Q: What does DFT-PBEsol give for LaPdGa$_{2}$Si (space group I4mm)?
A: The heat of formation is -0.80 eV atom⁻¹.

Q: What does MACE-MPA-0 (machine-learned potential) give for Y$_{5}$Mn$_{3}$Sb$_{8}$ (space group R-3m)?
A: The C44 is 33.01 GPa, the polycrystalline Poisson's ratio ν (Hill average) is 0.274, the v$_{L}$ (polycrystal) is 3.567 km/s, the transverse acoustic velocity v$_{T}$ in polycrystalline form is 1.990 km/s and the Θ$_{D}$ (elastic) is 218.7 K.

Task: estimate the DFT-PBEsol result for CaCdCu$_{4}$O$_{6}$ (space group Pmm2) (+1% biaxial strain in the (001) plane).
Answer: R(589 nm) 26.42 %, n(589 nm) 1.889, optical extinction coefficient at a wavelength of 589 nm 1.387, n(193 nm) 1.759 and optical extinction coefficient at a wavelength of 193 nm 1.075

Q: What does DFT-r2SCAN give for BaLaNiBiO$_{6}$ (space group Cm) (remark: doubtful: it includes the strain energy of another functional's geometry)?
A: The heat of formation is -2.16 eV atom⁻¹.

Q: What does PET-OMAD-S (machine-learned potential) give for ZrPdGe (space group P-6m2)?
A: The Θ$_{D}$ (elastic) is 346.5 K.

Q: What does DFT-r2SCAN give for cadmium hexafluorozirconate (space group Cmme)?
A: The R(589 nm) is 5.572 %, the n(589 nm) is 1.618, the optical extinction coefficient at a wavelength of 589 nm is 0.000 and the n(193 nm) is 1.973.

Q: What does DFT (LDA) give for carbon oxysulfide (space group R3m) (+2% biaxial strain in the (10-10) plane)?
A: The V/N is 18.3 Å^3/atom.

Q: What does DFT (LDA) give for Pb$_{3}$H$_{4}$Br$_{2}$ (space group P-3m1)?
A: The Hill shear modulus is 13.26 GPa, the Young's modulus (Voigt–Reuss–Hill average) is 34.91 GPa, the C11 is 50.53 GPa, the C12 is 21.45 GPa, the C13 is 22.11 GPa and the C33 is 52.26 GPa.

Task: estimate the DFT (LDA) result for AsSF (space group P2$_{1}$).
Answer: m$_{e}$* 0.47 m₀

Q: What does PET-OMat-S (machine-learned potential) give for Ru$_{2}$IrCo$_{3}$Ni$_{2}$ (space group Pmmm) (-0.75% biaxial strain in the (001) plane)?
A: The V/N is 12.0 Å^3/atom.

Task: estimate the DFT-HSE06 result for MgPb$_{3}$S$_{3}$Se (space group R3m) (+3% biaxial strain in the (0001) plane).
Answer: theoretical minimum direct band gap 1.085 eV and median of the optical transition energies 3.762 eV

Q: What does DFT-HSE06 give for YRh$_{3}$Si$_{2}$ (space group P6/mmm)?
A: The heat of formation is -1.26 eV atom⁻¹.

Task: estimate the MACE-MPA-0 (machine-learned potential) result for double perovskite Ba$_{2}$CdReO$_{6}$.
Answer: v$_{L}$ (polycrystal) 4.936 km/s, transverse acoustic velocity v$_{T}$ in polycrystalline form 2.579 km/s and Θ$_{D}$ (elastic) 346.4 K

Q: What does r²SCAN+SOC give for TiTaFeCo (space group F-43m)?
A: The density of states within about 0.2 eV of the Fermi energy is 0.617 states/eV per atom, the maximum site-projected spin moment is 1.346 μB and the largest absolute orbital contribution to an atom's magnetic moment is 0.055 μB.

Task: estimate the DFT-r2SCAN result for NiPd$_{8}$In$_{5}$ (space group Amm2).
Answer: ρ 10.73 g/cm3, nearest-neighbor distance averaged over all atoms 2.758 Å, unit-cell parameter a 3.893 Å, b-axis length 4.033 Å, lattice constant c 29.27 Å and Pd-site bond length averaged over the 12 nearest neighbours 2.852 Å

Task: estimate the DFT-r2SCAN result for MgZnCo$_{4}$S$_{8}$ (space group F-43m) (-1% biaxial strain in the (111) plane).
Answer: V/N 15.9 Å^3/atom

Q: What does DFT-HSE06 give for PbLaAgSe3 (space group P21/m)?
A: The theoretical minimum direct band gap is 2.007 eV and the median of the optical transition energies is 4.535 eV.

Task: estimate the DFT-HSE06 result for Sr4In2Zn6Sn3Ge5 (space group Fmm2).
Answer: heat of formation -0.34 eV atom⁻¹

Task: estimate the DFT-HSE06 result for hexagonal TlRbLa2O4 (space group P-6m2) (on the lattice of CsRbLa2O4).
Answer: theoretical energy gap 2.96 eV

Q: What does SevenNet-0 (machine-learned potential) give for ZnSiO3 (space group Amm2)?
A: The min. optical phonon freq. at Γ (imag. as negative) is 76.37 cm⁻¹.

Task: estimate the DFT-HSE06 result for 2H-copper(I) aluminate (space group P6$_{3}$/mmc) (+1.5% biaxial strain in the (10-10) plane, other dimensions held).
Answer: m$_{e}$* 0.64 m₀

Task: estimate the EV93 result for CaTiGe$_{2}$O$_{7}$ (space group C2) (+1% biaxial strain in the (001) plane, other dimensions held).
Answer: theoretical energy gap 3.24 eV

Task: estimate the DFT-r2SCAN result for monoclinic AgCNS (+2.25% shear strain between [100] and [010]).
Answer: hole effective mass m$_{h}$* harmonically averaged over directions 1.367 m₀, total energy per atom referenced to zero strain 0.415 meV atom⁻¹ and shear stress component 0.338 GPa

Q: What does MACE-MPA-0 (machine-learned potential) give for AlSiTaO$_{6}$ (space group P4$_{2}$nm)?
A: The V/N is 9.7 Å^3/atom.

Task: estimate the DFT-r2SCAN result for L10 FePd (space group P4/mmm) (spins up-up-down).
Answer: magnetic moment 0.58 μB/atom
In the lab, Fe0.5Pd0.5 (alloy, Fm-3m) shows a saturation moment per atom of 1.586 μB.

Q: What does PET-OMat-S (machine-learned potential) give for MgSn$_{4}$Se$_{5}$ (space group R-3m)?
A: The incompressibility is 49 GPa.

Q: What does DFT (LDA) give for InSc$_{4}$N$_{5}$ (space group R-3m)?
A: The theoretical energy gap is 0.38 eV.

Task: estimate the DFT-PBEsol result for CdZnPbO$_{4}$ (space group P2/m) (on the lattice of CdZnSnO4).
Answer: median of the optical transition energies 5.733 eV

Q: What does WC give for Na$_{3}$NiO$_{2}$ (space group P4$_{2}$/mnm) (spins alternating (001) planes) (remark: doubtful: the average over energy may be far from the value at the Fermi level itself, and can even change the other way)?
A: The density of states within about 0.4 eV of the Fermi energy is 0.467 states/eV per atom.

Task: estimate the r²SCAN+D3(BJ) result for NbS (space group P-6m2) (-0.75% uniaxial strain along [1-100]).
Answer: V/N 15.3 Å^3/atom
Experimentally, unstrained NbS (P-6m2) has a volume of 15.55 Å³/atom (diffraction).

Q: What does EAM (force field) give for Ti$_{5}$W$_{4}$Al (space group P4/mmm)?
A: The incompressibility is 178 GPa.

Task: estimate the DFT-PBEsol result for Nb$_{3}$Pd (space group Pm-3n).
Answer: density of states within about 0.2 eV of the Fermi energy 1.173 states/eV per atom, Hill shear modulus 75.98 GPa, Young's modulus (Voigt–Reuss–Hill average) 202.5 GPa, C11 366.5 GPa, C12 119.6 GPa and C44 54.31 GPa